DFT results

BeCdSi2P4 (I-4) was studied in DFT (LDA), where its electron effective mass equals 0.34 m_e. Within PBE+D3(BJ), ordered AlSe<sub>0.5</sub>S<sub>0.5</sub> (P-3m1) is found to have a formation enthalpy of -0.78 eV per atom. TaLi<sub>2</sub>SbO<sub>6</sub> (R3) was studied in DFT-PBEsol, where its electron effective mass equals 0.70 m_e. WC2 (P6222) was studied in DFT-PBE (remark: without LO-TO splitting), where its highest Γ-point phonon frequency equals 692 cm⁻¹. Within PET-OMat-S (machine-learned potential), Hg<sub>3</sub>S<sub>2</sub>Se (I-4m2) (constrained to the Cd<sub>3</sub>S<sub>2</sub>Se lattice) is found to have a c<sub>44</sub> of 22.75 GPa, a Voigt-Reuss-Hill Poisson ratio ν<sub>VRH</sub> of 0.371, a longitudinal wave speed c<sub>L</sub> in a polycrystal of 3.126 km s⁻¹, an isotropic aggregate V<sub>S</sub> of 1.415 km s⁻¹ and a Θ<sub>D</sub> (elastic) of 157.6 K. YOI (yttrium oxide iodide) (P4/nmm) (constrained to the BiOI lattice) was studied in DFT-PBE, where its harmonic mean of the directional hole effective masses equals 0.706 m_e. Within DFT (LDA), Sn<sub>2</sub>CGe (R3m) (under biaxial strain of -1.5% in the (10-10) plane) is found to have an electronic density of states near the Fermi level (within about 0.2 eV) of 0.160 states/eV per atom, a Fermi velocity averaged over the Fermi surface of 4.123 10⁵ m/s, a strain energy of 4.393 meV/atom and a mean in-plane normal stress in the tension-positive convention of -2.228 GPa. Ta<sub>2</sub>LuYO<sub>8</sub> (P2) (under biaxial strain of +2.4% in the (010) plane, other dimensions fixed) was studied in MACE-MPA-0+D3(BJ) (machine-learned potential), where its strain energy equals 17.43 meV/atom and its mean in-plane normal stress in the tension-positive convention equals 9.095 GPa. Within DFT-PBE, SnGe3Si2N8 (Pm) (+4.5% shear strain between [001] and [010]) (remark: doubtful) is found to have a harmonic mean of the directional hole effective masses of 2.029 m_e. Within DFT-r2SCAN, ordered SrZr<sub>0.5</sub>Ti<sub>0.5</sub>O<sub>3</sub> (Fm-3m) is found to have a length of lattice vector a of 8.058 Å, a ρ<sub>calc</sub> of 5.209 g/cm³, an avg. NN distance r<sub>NN</sub> of 2.146 Å, a minimum first-shell coordination distance d<sub>min</sub> of O of 1.956 Å and a longest O–neighbour distance in the first coordination sphere of 2.073 Å. Y5Al2N7 (R-3m) was studied in PET-MAD-S 1.6 (machine-learned potential), where its lowest zone-center optical phonon frequency (negative if imaginary) equals -186.4 cm⁻¹. Within PBE+D3(BJ), ordered NbS<sub>1.5</sub>Se<sub>0.5</sub> (P3m1) is found to have an average volume per atom of 19.3 Å³ per atom. Sn<sub>2</sub>PbMgO<sub>6</sub> (P4/mmm) was studied in DFT-PBEsol, where its ρ<sub>calc</sub> equals 7.164 g/cm³, its avg. NN distance r<sub>NN</sub> equals 2.169 Å, its length of lattice vector a equals 4.032 Å, its unit-cell parameter c equals 8.054 Å and its average distance from the Mg site to its 12 nearest neighbors equals 2.803 Å. Within DFT-PBE, NiPtCo<sub>2</sub>Si<sub>4</sub> (Pm) is found to have a length of lattice vector a of 5.215 Å, a b of 3.356 Å, a unit-cell parameter c of 5.842 Å, a ρ<sub>calc</sub> of 7.861 g/cm³, an avg. NN distance r<sub>NN</sub> of 2.302 Å and a lattice angle β of the conventional cell of 90.57 °. Within DFT-PBEsol, Rb4MoS4 (P-43m) is found to have a length of lattice vector a of 6.598 Å, a ρ<sub>calc</sub> of 3.272 g/cm³ and an avg. NN distance r<sub>NN</sub> of 2.750 Å. Within PET-OMat-S (machine-learned potential), Ti<sub>2</sub>Sc<sub>2</sub>O<sub>7</sub> (C2/m) is found to have an average volume per atom of 13.5 Å³ per atom. NbHfPb<sub>2</sub>O<sub>6</sub> (P4/mmm) (pressurized to 9 GPa) was studied in DFT-PBE, where its length of lattice vector a equals 4.052 Å, its unit-cell parameter c equals 8.120 Å, its ρ<sub>calc</sub> equals 9.737 g/cm³, its avg. NN distance r<sub>NN</sub> equals 2.184 Å and its shortest interatomic distance involving Pb equals 2.857 Å. CsTiCl<sub>3</sub> (cesium trichlorotitanate(III)) (P6<sub>3</sub>/mmc) was studied in DFT-PBE (remark: doubtful: the k-mesh, or the interpolation on it, may be too coarse), where its largest local magnetic moment (spin contribution) equals 0.895 Bohr magnetons. NbBiSn<sub>2</sub>O<sub>6</sub> (P4/mmm) was studied in DFT-PBEsol, where its calculated energy gap equals 0.00 eV. V<sub>3</sub>Hf<sub>2</sub>N<sub>5</sub> (R-3m) was studied in MACE-MPA-0 (machine-learned potential), where its average volume per atom equals 9.9 Å³ per atom. Within DFT-PBEsol, Pb3SeTe2 (C2/m) (C2/m order) is found to have an average volume per atom of 31.7 Å³ per atom. Within MACE-MPA-0 (machine-learned potential), ZnSn<sub>3</sub>O<sub>4</sub> (Cmmm) (remark: without LO-TO splitting) is found to have a highest Γ-point phonon frequency of 355 cm⁻¹. Within DFT-PBEsol, hexagonal gallium mononitride (uniaxial [11-20] strain of +1.5%, laterally clamped) is found to have a strain energy of 2.714 meV/atom and a longitudinal stress in uniaxial tension (+) or compression (−) of 4.991 GPa. ordered Si<sub>0.25</sub>Ge<sub>0.75</sub> (P3m1) was studied in DFT-PBEsol, where its length of lattice vector a equals 3.947 Å, its unit-cell parameter c equals 19.55 Å, its ρ<sub>calc</sub> equals 4.645 g/cm³, its avg. NN distance r<sub>NN</sub> equals 2.417 Å, its minimum first-shell coordination distance d<sub>min</sub> of Ge equals 2.408 Å and its longest Ge–neighbour distance in the first coordination sphere equals 2.467 Å. Within MACE-MPA-0 (machine-learned potential), ordered Si<sub>0.5</sub>Ge<sub>0.5</sub> (Pmna) (+1.5% shear, axes [100] and [010]) (remark: without LO-TO splitting) is found to have a highest Γ-point phonon frequency of 419 cm⁻¹. As measured, Si0.5Ge0.5 (diamond-type random alloy, Fd-3m) has a highest zone-centre phonon of 490 cm⁻¹ (film, 300 K, Raman scattering). Si<sub>4</sub>C<sub>3</sub>Ge (Cm) (-1.5% uniaxial deformation along [100]) was studied in DFT-PBEsol, where its longest Si–neighbour distance in the first coordination sphere equals 2.102 Å and its avg. transverse strain ε<sub>T</sub> equals 0.375 %. Fe3Rh3AsP2 (Pm) was studied in DFT-PBE, where its average volume per atom equals 13.0 Å³ per atom. ordered InP<sub>0.25</sub>As<sub>0.75</sub> (Cm) was studied in DFT-PBE, where its average distance from the In site to its 4 nearest neighbors equals 2.654 Å. Within PET-MAD-S 1.6 (machine-learned potential), Mo<sub>2</sub>WSi<sub>6</sub> (C222) (+2% uniaxial deformation along [100]) is found to have an average volume per atom of 13.4 Å³ per atom. ZrLi<sub>2</sub>TeO<sub>6</sub> (R3) was studied in PBE0, where its calculated smallest valence-to-conduction band gap at the same k-point equals 5.675 eV. Within DFT-r2SCAN, TiTaNb2Ru4 (Amm2) (at 4 GPa) is found to have an average volume per atom of 15.2 Å³ per atom. ordered Sn<sub>0.25</sub>Ge<sub>0.75</sub> (R3m) was studied in LAK, where its electronic density of states near the Fermi level (within about 0.2 eV) equals 0.019 states/eV per atom.